First-principles data

L12-ordered CoPd₃ by DFT (PBE) -> magnetic moment 0.80 μ_B/atom [observed: CoPd3 (phase not stated): saturation moment per atom = 0.85 μB (extrapolated to 0 K and infinite field, magnetic induction)]
ZrSn₄S₈Se₂ in P3m1, biaxially strained by +1.5% in the (0001) plane, cell otherwise fixed by r2SCAN+rVV10 -> orientationally averaged effective hole mass (harmonic average) 0.782 mₑ
MoFeIr2B2 in Pmn21, +2% biaxial strain in the (010) plane by LAK -> DOS within ~0.4 eV of EF 0.464 states/eV per atom, near-EF spin polarization -11.84 %, highest spin moment of any atom 3.066 μ_B
WSeTe in Pnma by DFT (PBE) (remark: doubtful: it includes the strain energy of another functional's geometry) -> ΔE vs. Pnnm order -0.223 meV/atom
In₂AlBN₄ in Pm by r2SCAN meta-GGA -> lattice parameter along the a axis 4.440 angstrom, unit cell dimension b 3.155 angstrom, c-axis lattice parameter 6.495 angstrom, density 5.903 g/cm³, average nearest-neighbor distance 1.800 angstrom, ∠(a, c) of the conventional cell 90.04 deg
AlGa5N6 in Cm by HSE06@PBE -> calculated minimum direct band gap 3.294 eV
MgO in R3̄m, biaxially strained by +1.5% in the (0001) plane, cell otherwise fixed by DFT (PBEsol) -> average nearest-neighbor distance 2.126 angstrom, minimum first-shell distance around O 2.118 angstrom, longest O–neighbour distance in the first coordination sphere 2.170 angstrom
Zn4TeSeS2 in Cm by r2SCAN meta-GGA -> lattice parameter along the a axis 14.78 angstrom, unit cell dimension b 3.993 angstrom, c-axis lattice parameter 6.885 angstrom, density 4.916 g/cm³, average nearest-neighbor distance 2.394 angstrom, ∠(a, c) of the conventional cell 117.7 deg
ordered Ta₀.₅Nb₀.₅N in P6̄ by DFT (PBE) -> E_form -1.28 eV per atom
cubic perovskite BaMoO3 in Pm-3m, at 20 GPa by PET-MAD-S 1.6 (machine-learned potential) (remark: without LO-TO splitting) -> highest Γ-point phonon frequency 679 cm-1
rhombohedral MoS₂, biaxial ε∥ = +0.5%, (0001) plane by PBE+D3(BJ) -> electron band mass 0.64 mₑ [observed: MoS2 (P63/mmc): electron mass = 0.85 m_e (approximate, electron-doped surface layer, density of order 1e13 cm-2, ARPES)]
La₂PtTiS₆ in Fm3̄m by MACE-MPA-0 (machine-learned potential) (remark: without LO-TO splitting) -> highest Γ-point phonon frequency 427 cm-1
LaYAl2O6 in Fm-3m by MACE-MPA-0 (machine-learned potential) -> bulk modulus B 197 GPa
Ca₂InN in Cmcm by DFT-LDA -> E_form -1.10 eV per atom
Sr₂TiMnO₆ in P4/mmm, ε_[100] = -1%, uniaxial by DFT (PBEsol) (remark: not the ground state) -> magnetic moment 0.30 μ_B/atom
Al₂NP in Cm by DFT (PBEsol) -> electron band mass 0.25 mₑ
Sn₃N₄ in I4̄3d by DFT (PBEsol) -> density 6.688 g/cm³, average nearest-neighbor distance 2.058 angstrom, lattice parameter along the a axis 7.425 angstrom, mean Sn-site bond distance (CN = 4) 2.058 angstrom [observed: Sn3N4 (γ, spinel, Fd-3m): density = 7.42 g/cm³]
ordered Sn₀.₇₅Si₀.₂₅O₂ in Immm, Immm atomic arrangement by PBE+D3(BJ) -> calculated electronic band gap 1.38 eV
YSc₂InN₄ in I4/mmm, under +2.25% shear between [110] and [001] by r2SCAN meta-GGA -> electron band mass 0.36 mₑ
Zn3SeTe2 in P-3m1 by SevenNet-l3i5 (machine-learned potential) (remark: without LO-TO splitting) -> highest Γ-point phonon frequency 134 cm-1
MoVS₄ in P3̄m1 by r2SCAN+rVV10 (remark: doubtful: it includes the strain energy of another functional's geometry) -> E_form -1.07 eV per atom
β-Si₃N₄ by MACE-MPA-0+D3(BJ) (machine-learned potential) -> E_form -1.29 eV per atom [observed: formation enthalpy = -828 kJ/mol (powder, 298.15 K, fluorine combustion calorimetry)]
Au2In3Sn in R3m by PET-OMAD-S (machine-learned potential) -> volume 23.6 Å³/atom
Hf₂Au in I4/mmm, biaxial ε∥ = +1.5%, (001) plane by DFT (PBE) -> lowest Γ-point phonon frequency excluding acoustic modes (imaginary reported as negative) 74.22 cm-1